Computed values

r²SCAN+SOC run on TaCaN2 (R-3m, rhombohedral) finished: ΔEf = -1.43 eV atom⁻¹ [experimental value: formation enthalpy -643.7 kJ/mol (powder, high-temperature oxide melt drop solution calorimetry)]
SevenNet-l3i5 (machine-learned potential) run on Pt3S2O2 (P4_232, cubic) finished: ΔEf = -0.06 eV atom⁻¹
PET-OMAD-S (machine-learned potential) run on WTiB2 (Pmc2_1, orthorhombic) finished: ΔEf = -0.83 eV atom⁻¹
SevenNet-l3i5 (machine-learned potential) run on InCu2Pd3 (Cmmm, orthorhombic) (remark: doubtful: it relaxed to a cell whose proportions differ from the given one's by over 8%) finished: ΔEf = -0.32 eV atom⁻¹
r2SCAN run on Ge3Cl8 (P2_1/c, monoclinic) (remark: doubtful: it includes the strain energy of another functional's geometry) finished: ΔEf = -0.83 eV atom⁻¹
HSE06 run on Pd6Cu5Ge (Cmmm) (remark: doubtful: it includes the strain energy of another functional's geometry) finished: ΔEf = -0.38 eV atom⁻¹
PET-OMAD-S (machine-learned potential) run on Cu2RhHf3 (P4/mmm, tetragonal) finished: ΔEf = -0.35 eV atom⁻¹
PBEsol run on ZrTiNbN3 (C2/c) finished: ΔEf = -1.66 eV atom⁻¹